Simulation summary

1. Ge5SiAsP5 (space group Cm), ultrathin sheet, 1-layer-thick film: HSE06@PBE (remark: doubtful) electron affinity χ 3.7 eV
2. Th3Rh3AlGa2 (space group Amm2): DFT-r2SCAN mean Ga–neighbor distance (6 nearest neighbors) 2.792 Å
3. orthorhombic NiGe (space group Pnma), (010) surface, 6.9 Å film: DFT-PBEsol (remark: doubtful: it includes the strain energy of another functional's geometry) surface formation energy 1.7 J/m^2
4. Fe2SeTe (space group P-6m2): SevenNet-l3i5 (machine-learned potential) cell volume per atom 17 Å3/atom
5. ε-FeSi-type nickel monosilicide: DFT-PBE density of states within about 0.2 eV of the Fermi energy 0.334 states/eV per atom
6. Sc3AlN (space group Pm-3m), Fe substituting for Al, 1 in 7: DFT-PBEsol density of states within about 0.4 eV of the Fermi energy 0.550 states/eV per atom, spin polarization near EF -13.10 %, net spin magnetisation per cell 1.405 μB, maximum atom-resolved spin moment 2.417 μB
7. Si2CGe (11-20) (space group R3m), 6.7-Å-thick slab: revPBE calculated band gap 0.0 eV
8. marcasite-type osmium diphosphide, neutral Os-on-P antisite defect (Os_P), supercell of 24 atoms: DFT-PBEsol net spin magnetisation per cell 0.971 μB, maximum atom-resolved spin moment 0.514 μB
9. CsRbTl2Bi4O8 (space group C2): HSE06@PBE calculated band gap 3.2 eV
10. WMoSe2Te2 (space group P3m1), neutral vacancy on the W sublattice (V_W), 24 atoms per supercell, pure elements as reference: DFT-PBE (remark: doubtful: it includes the strain energy of another functional's geometry) formation enthalpy 3.0 eV
11. rock-salt rubidium chloride (001), 13.4-Å-thick slab: MS2 VBM depth below vacuum 6.2 eV
12. Ga4SbAs3 (space group P-43m): DFT-r2SCAN calculated band gap 0.2 eV [experimental value: GaAs0.75Sb0.25 (alloy, F-43m): band gap 1.08 eV (film, 300 K, photoemission)]
13. Ti4NbN5 (001) (space group Immm), 7.5-Å-thick slab: PET-OMAD-S (machine-learned potential) surface formation energy 3.0 J/m^2
14. GeSb2S4 (space group R3m), substitutional As on the S site (As_S) (site 3 of 4), sublattice concentration 1/16: MACE-MPA-0 (machine-learned potential) (remark: doubtful: it includes the strain energy of another functional's geometry) ΔE_sub 0.9 eV
15. SnGe2O6 (space group C2): DFT-PBEsol calculated widest gap in the density of states around EF 2.596 eV, calculated gap between the highest occupied and lowest unoccupied levels 2.596 eV
16. W3MoS5Se3 (space group Cm), neutral vacancy on the S sublattice (V_S) (site 3 of 5), 24 atoms per supercell, pure elements as reference: PET-OMat-S+D3(BJ) (machine-learned potential) formation enthalpy 3.6 eV
17. AgAsO2 (001) (space group C2), 18.9-Å-thick slab: DFT-PBEsol VBM depth below vacuum 5.2 eV
18. LiFeP (space group P4/nmm), (100) surface, 7.3 Å film: DFT-PBEsol (remark: doubtful) avg. NN distance rNN 2.297 Å, slab thickness d between the centres of the outermost atoms 5.489 Å, shortest interatomic contact 2.118 Å
19. W2Ag (001) (space group Fmmm), 20.8-Å-thick slab: DFT-PBEsol calculated band gap 0.0 eV
20. CaNiZnP2 (space group I-4m2), neutral H in an interstitial position (H_i), supercell of 25 atoms: DFT-PBEsol density of states within about 0.4 eV of the Fermi energy 0.347 states/eV per atom
21. cubic GeTe (space group Fm-3m), (100) surface, 6.0 Å film: DFT-PBE (remark: doubtful: the cells may differ in a second way, such as a distortion that only some of them made, so their differences needn't come from the stated change) calculated band gap 0.6 eV [experimental value: bulk GeTe (amorphous): optical gap 0.7 eV (amorphous)]
22. Ru4IrCu3Al6 (space group Amm2): optB88-vdW (remark: doubtful: it includes the strain energy of another functional's geometry) E_f -0.4 eV per atom
23. GeSi2 (space group C2/m): rev-vdW-DF2 calculated widest gap in the density of states around EF 0.531 eV, calculated gap between the highest occupied and lowest unoccupied levels 0.531 eV
24. InAlO3 (space group R3c): RPBE calculated band gap 2.6 eV
25. Ti5C2N3 (space group Immm): DFT-PBE density of states within about 0.2 eV of the Fermi energy 0.372 states/eV per atom
26. TiZr3SSe7 (space group P3m1): DFT-r2SCAN density of states within about 0.4 eV of the Fermi energy 0.129 states/eV per atom
27. Bi2O2Se (bismuth oxyselenide) (space group I4/mmm), (101) slab, 7.4-Å-thick slab: HSE06@PBE electron affinity χ 2.7 eV
28. AgTlSe2 (space group R3m): PET-OMat-S (machine-learned potential) cell volume per atom 30 Å3/atom [experimental value: AgTlSe2 (P-31m): volume 28.01 Å³/atom (diffraction)]
29. HfSTe, Bi substituting for Te in a sheet, 25% Bi: DFT (LDA) density of states within about 0.4 eV of the Fermi energy 0.329 states/eV per atom
30. half-Heusler YAuPb, neutral Y-on-Pb antisite defect (Y_Pb), supercell of 24 atoms: WC (remark: doubtful) density of states within about 0.4 eV of the Fermi energy 0.287 states/eV per atom
31. KSnAs (10-10) (space group P63mc), 3.6-Å-thick slab: PET-MAD-S 1.6 (machine-learned potential) surface formation energy 0.5 J/m^2
32. MoS2 (molybdenum disulfide), ultrathin sheet: DFT-PBE electron affinity χ 4.3 eV